## ordered Ga0.25Al0.75N in Pm
PBEsol results
shortest Ga nearest-neighbour distance: 1.933 Å
first-shell Ga bond distance (max.): 1.958 Å

## ordered Sn0.5Ge0.5S2 in P-3m1
MACE-MPA-0 (machine-learned potential) results
remark: doubtful: it includes the strain energy of another functional's geometry
ΔH_f: -0.25 eV/atom

## Pb3C2Ge in P3m1
MACE-MPA-0 (machine-learned potential) results
ΔH_f: 1.09 eV/atom

## SnNb2S6 in P-3m1
r2SCAN+rVV10 results
calculated band gap E_g: 0.00 eV

## ordered Hf0.25Ti0.75O2 in Immm
PBE results
unit-cell edge length a: 6.075 Å
b: 6.625 Å
c lattice constant: 6.678 Å
density ρ: 5.561 g/cm3
average nearest-neighbor distance: 1.973 Å
shortest O nearest-neighbour distance: 1.949 Å

## rocksalt lithium chloride in Fm-3m, biaxially strained by -2% in the (001) plane
r²SCAN results
remark: doubtful
average nearest-neighbor distance: 2.490 Å
shortest Li nearest-neighbour distance: 2.490 Å
first-shell Li bond distance (max.): 2.587 Å
strain perpendicular to the (001) plane: 1.803 %

## Mo in Im-3m
EAM (force field) results
atomic volume: 15.6 A^3/atom
expt.: volume 15.58 Å³/atom (diffraction)

## NbWSi4 in C2/m
rev-vdW-DF2 results
remark: doubtful: it includes the strain energy of another functional's geometry
ΔH_f: -0.35 eV/atom

## InGa5N6 in Cm, biaxially strained by +1% in the (001) plane
PBE results
harmonic mean of the directional hole effective masses: 0.354 m_0
E_strain: 2.185 meV atom⁻¹
mean in-plane normal stress in the tension-positive convention: 2.885 GPa

## Tl2MgZnH6 in Fm-3m, biaxially strained by +2.4% in the (110) plane
HSEsol results
remark: doubtful: the step to a band edge, which was taken from another method's bands, may not hold here
calculated minimum vertical band gap: 1.488 eV

## calcium metaniobate in P42/mnm, biaxially strained by -2.4% in the (001) plane
r²SCAN results
atomic volume: 12.2 A^3/atom
expt.: unstrained CaNb2O6 (Pbcn): volume 12.41 Å³/atom (diffraction)

## Pb2SSe in P4/mmm, -2.4% biaxial strain in the (001) plane
PBE results
unit-cell edge length a: 4.223 Å
c lattice constant: 6.152 Å
density ρ: 7.953 g/cm3
average nearest-neighbor distance: 2.986 Å
shortest Pb nearest-neighbour distance: 2.986 Å
first-shell Pb bond distance (max.): 3.076 Å

## Ti2S2TeSe in P3m1
optB88-vdW results
atomic volume: 22.3 A^3/atom

## SrNi5 in P6/mmm
r2SCAN+rVV10 results
magnetic moment: 0.42 μ_B/atom

## Mo3WSe8 in Imm2
LDA results
harmonic mean of the directional hole effective masses: 0.901 m_0

## HfTi2V2N5 in R-3m, +0.8% uniaxial strain along [0001]
PET-OMat-S (machine-learned potential) results
atomic volume: 9.8 A^3/atom

## ScPb2NbO6 in P4/mmm
PBEsol results
lowest zone-centre optic mode frequency (negative when imaginary): -196.5 cm-1

## CoAs in Pnma
PBE results
D(E) averaged from about 0.2 eV below to about 0.2 eV above E_F: 0.675 states/eV per atom

## barium zinc oxysulfide in Cmcm, biaxially strained by +3.6% in the (100) plane
CHGNet 0.3.0 (machine-learned potential) results
atomic volume: 21.1 A^3/atom
expt.: unstrained BaZnOS (Cmcm): volume 19.47 Å³/atom (240 K, diffraction)

## ordered InP0.5As0.5 in Pca21
PET-MAD-S 1.6 (machine-learned potential) results
ΔH_f: -0.24 eV/atom

## LiTaN2 in R-3m
MACE-MPA-0+D3(BJ) (machine-learned potential) results
atomic volume: 12.5 A^3/atom

## NbTi3Si3Ge in Pm, -1% strain applied along the [100] axis
PET-OMAD-S (machine-learned potential) results
atomic volume: 14.8 A^3/atom

## Ag8Cu7Al in P3m1
EAM (force field) results
shear modulus (VRH average): 32.15 GPa
isotropic Young's modulus in the Voigt–Reuss–Hill (VRH) scheme: 87.93 GPa
stiffness matrix element C11: 161.0 GPa
stiffness matrix element C12: 100.7 GPa
stiffness matrix element C13: 76.88 GPa
stiffness matrix element C33: 166.0 GPa

## ordered In0.5Al0.5Sb in P-4m2, biaxially strained by +1% in the (110) plane
PBEsol results
unit-cell edge length a: 4.486 Å
c lattice constant: 6.386 Å
density ρ: 4.979 g/cm3
average nearest-neighbor distance: 2.725 Å
shortest In nearest-neighbour distance: 2.814 Å
first-shell In bond distance (max.): 2.814 Å